First-principles data

Q: What does r2SCAN+rVV10 give for N at the C position (N_C) (site 3 of 6) in ordered Sn1.5Si2.5GeC3 (R3m) (dopant: N, 16.7%)?
A: The length of lattice vector a is 3.256 Å, the cell length c is 77.77 Å, the mean dopant-site bond length (CN = 4) is 2.150 Å and the ΔV/V (per-atom volumes) is -0.511 %.

Q: What does DFT-HSE06 give for ordered K0.5Na0.5RuO3 (C2/c) (remark: not the ground state)?
A: The length of lattice vector a is 8.148 Å, the unit-cell edge length b is 13.59 Å, the cell length c is 7.017 Å and the conventional-cell β is 101.8 °.

Task: estimate the DFT-HSE06 result for PbF3 (Fm-3m).
Answer: length of lattice vector a 9.016 Å, mass per unit volume 4.788 g/cm³, average distance from each atom to its closest neighbor 2.115 Å and smallest interatomic separation 2.068 Å

Task: estimate the DFT-PBEsol result for Zr at the Eu position (Zr_Eu) in EuCuOSe (P4/nmm) (1 of 8 replaced).
Answer: length of lattice vector a 3.897 Å, cell length c 8.707 Å, mean dopant-site bond length (CN = 4) 2.025 Å and ΔV/V (per-atom volumes) -1.535 %

In experiments on BaRu2As2 (I4/mmm), a = 4.152, c = 12.25 Å (ThCr2Si2-type tetragonal, 300 K, powder XRD).
Task: estimate the DFT-PBEsol result for ThCr2Si2-type BaRu2As2 (I4/mmm).
Answer: length of lattice vector a 4.145 Å and cell length c 12.05 Å

Q: What does DFT-HSE06 give for HfSn2GeO8 (Cm)?
A: The length of lattice vector a is 14.68 Å, the unit-cell edge length b is 3.121 Å and the cell length c is 10.38 Å.

Task: estimate the DFT-r2SCAN result for TiTaGe (I4/mmm).
Answer: length of lattice vector a 3.796 Å and cell length c 14.18 Å

Task: estimate the DFT-r2SCAN result for La2Ru2SnSi (P4mm).
Answer: length of lattice vector a 4.420 Å, cell length c 7.172 Å, mass per unit volume 7.429 g/cm³, average distance from each atom to its closest neighbor 2.712 Å and average distance d_avg from Sn to the 4 nearest atoms 2.682 Å

Q: What does DFT-r2SCAN give for Ba2SnBi2 (Cc)?
A: The length of lattice vector a is 4.730 Å, the unit-cell edge length b is 22.73 Å and the cell length c is 7.565 Å.

Q: What does DFT-HSE06 give for Mn at the Sn position (Mn_Sn) in Sn2TiO4 (P4_2/mbc) (1 of 8 replaced)?
A: The length of lattice vector a is 8.481 Å, the cell length c is 5.944 Å, the mean dopant-site bond length (CN = 3) is 1.977 Å and the ΔV/V (per-atom volumes) is -0.843 %.

Task: estimate the DFT-r2SCAN result for Bi at the Sn position (Bi_Sn) (next to 4 S and 2 Te) in a sheet of ordered SnS1.5Te0.5 (1 of 12 replaced).
Answer: length of lattice vector a 7.570 Å, unit-cell edge length b 13.17 Å, thickness t measured between outermost atomic centres 3.836 Å, mean dopant-site bond length (CN = 6) 2.826 Å and relative variation of the area per atom 0.662 %

Task: estimate the DFT-PBEsol result for Sn at the Ni position (Sn_Ni) (site 1 of 2) in CaNi4O8 (R-3m) (1 of 8 replaced).
Answer: length of lattice vector a 5.781 Å, cell length c 16.50 Å, mean dopant-site bond length (CN = 6) 2.047 Å and ΔV/V (per-atom volumes) 3.888 %

Q: What does DFT-HSE06 give for ScCuOS (P4/nmm)?
A: The length of lattice vector a is 3.630 Å, the cell length c is 8.303 Å, the mass per unit volume is 4.751 g/cm³, the average distance from each atom to its closest neighbor is 2.240 Å and the smallest interatomic separation is 2.077 Å.

Experiment gives PbTe (Fm-3m) a density of 8.16 g/cm³ (300 K).
Task: estimate the DFT-PBEsol result for PbTe (lead(II) telluride) (Cmcm).
Answer: length of lattice vector a 4.492 Å, unit-cell edge length b 7.728 Å, cell length c 7.810 Å, mass per unit volume 8.203 g/cm³, average distance from each atom to its closest neighbor 3.238 Å and average distance d_avg from Te to the 6 nearest atoms 3.239 Å

Task: estimate the DFT-r2SCAN result for Pd substituting for Rh (next to 6 Rh and 6 Ru) in Ru3RhPt (P3m1) (16.7% Pd).
Answer: length of lattice vector a 2.720 Å, cell length c 21.80 Å, mean dopant-site bond length (CN = 12) 2.717 Å and ΔV/V (per-atom volumes) 0.303 %

Q: What does DFT-HSE06 give for Cd at the Zn position (Cd_Zn) in defect chalcopyrite zinc gallium selenide (1 of 5 replaced)?
A: The length of lattice vector a is 5.636 Å, the cell length c is 10.96 Å, the mean dopant-site bond length (CN = 4) is 2.641 Å and the ΔV/V (per-atom volumes) is 1.478 %.

Task: estimate the DFT-r2SCAN result for Pd at the Pt position (Pd_Pt) in BaPt2 (Fd-3m) (1 of 16 replaced).
Answer: length of lattice vector a 7.992 Å, mean dopant-site bond length (CN = 6) 2.844 Å and ΔV/V (per-atom volumes) 0.083 %

Q: What does DFT-HSE06 give for Ti at the Si position (Ti_Si) in wurtzite-derived beryllium silicon nitride (1 of 8 replaced)?
A: The length of lattice vector a is 5.015 Å, the unit-cell edge length b is 5.767 Å, the cell length c is 4.676 Å, the mean dopant-site bond length (CN = 4) is 1.881 Å and the ΔV/V (per-atom volumes) is 2.099 %.

Measurements on PrNiGe2 (Cmcm) find a = 4.235, b = 16.8, c = 4.212 Å (powder X-ray diffraction, on the paper's own axes).
Q: What does DFT-PBEsol give for PrNiGe2 (Cmcm)?
A: The length of lattice vector a is 4.163 Å, the unit-cell edge length b is 16.51 Å, the cell length c is 4.164 Å, the mass per unit volume is 8.004 g/cm³, the average distance from each atom to its closest neighbor is 2.524 Å and the smallest interatomic separation is 2.294 Å.

Experiment gives NpN (Fm-3m) a = 4.89 Å (NaCl type) and a density of 14.2 g/cm³ (X-ray density).
Task: estimate the DFT-PBEsol result for NpN (Fm-3m).
Answer: length of lattice vector a 4.796 Å, mass per unit volume 15.12 g/cm³, average distance from each atom to its closest neighbor 2.398 Å and smallest interatomic separation 2.398 Å

Q: What does DFT-r2SCAN give for P at the S position (P_S) (next to 3 Ba and 3 Pb) in BaPb2S3 (P-3m1) (dopant: P, 8.33%)?
A: The length of lattice vector a is 4.333 Å, the cell length c is 10.58 Å, the mean dopant-site bond length (CN = 6) is 3.045 Å and the ΔV/V (per-atom volumes) is -0.296 %.

Task: estimate the DFT-r2SCAN result for AgBO2 (I-42d).
Answer: length of lattice vector a 4.671 Å, cell length c 6.761 Å, mass per unit volume 6.785 g/cm³, average distance from each atom to its closest neighbor 1.725 Å and smallest interatomic separation 1.500 Å

Task: estimate the DFT-r2SCAN result for In at the Al position (In_Al) in Ni2Cu3Al3 (P-62m) (1 of 9 replaced).
Answer: length of lattice vector a 6.504 Å, cell length c 2.757 Å, mean dopant-site bond length (CN = 12) 2.684 Å and ΔV/V (per-atom volumes) 2.652 %

Task: estimate the DFT-r2SCAN result for Sb at the Sn position (Sb_Sn) (site 2 of 2) in CaSn4Se5 (Immm) (1 of 12 replaced).
Answer: length of lattice vector a 4.297 Å, unit-cell edge length b 6.007 Å, cell length c 21.08 Å, mean dopant-site bond length (CN = 6) 2.948 Å and ΔV/V (per-atom volumes) -0.269 %

Task: estimate the DFT-r2SCAN result for Au at the Mg position (Au_Mg) in MgLaCuZn (F-43m) (1 of 8 replaced).
Answer: length of lattice vector a 6.940 Å, mean dopant-site bond length (CN = 8) 3.016 Å and ΔV/V (per-atom volumes) -0.981 %

Q: What does DFT-HSE06 give for ordered Mg0.25Cd0.25Zn0.5Se (Cm)?
A: The length of lattice vector a is 13.75 Å, the unit-cell edge length b is 4.142 Å, the cell length c is 7.220 Å, the mass per unit volume is 4.781 g/cm³, the average distance from each atom to its closest neighbor is 2.505 Å and the conventional-cell β is 99.83 °.

Q: What does DFT-r2SCAN give for NaAu3HfTe4 (P-43m)?
A: The length of lattice vector a is 6.535 Å.

Q: What does DFT-r2SCAN give for HfIrAl2 (Cmcm)?
A: The length of lattice vector a is 4.128 Å, the unit-cell edge length b is 9.598 Å, the cell length c is 6.770 Å, the mass per unit volume is 10.52 g/cm³, the average distance from each atom to its closest neighbor is 2.556 Å and the smallest interatomic separation is 2.499 Å.

Q: What does r2SCAN+D3(BJ) give for Cl at the S position (Cl_S) (site 1 of 3) in PdNb2S6 (C2/m) (dopant: Cl, 16.7%)?
A: The length of lattice vector a is 11.90 Å, the unit-cell edge length b is 3.276 Å, the cell length c is 9.885 Å, the mean dopant-site bond length (CN = 3) is 2.542 Å and the ΔV/V (per-atom volumes) is 0.913 %.

Q: What does DFT-r2SCAN give for Rh2CuAl (Fm-3m)?
A: The length of lattice vector a is 5.918 Å.

Q: What does DFT-r2SCAN give for Co at the Fe position (Co_Fe) (site 3 of 3) in Fe3PdNi4 (Pmma) (1 of 12 replaced)?
A: The length of lattice vector a is 8.267 Å, the unit-cell edge length b is 5.114 Å, the cell length c is 4.395 Å, the mean dopant-site bond length (CN = 12) is 2.536 Å and the ΔV/V (per-atom volumes) is -0.204 %.

Q: What does DFT-r2SCAN give for Ti4InN2S (Amm2)?
A: The length of lattice vector a is 12.48 Å, the unit-cell edge length b is 3.130 Å, the cell length c is 5.429 Å, the mass per unit volume is 5.739 g/cm³, the average distance from each atom to its closest neighbor is 2.258 Å and the average distance d_avg from S to the 6 nearest atoms is 2.472 Å.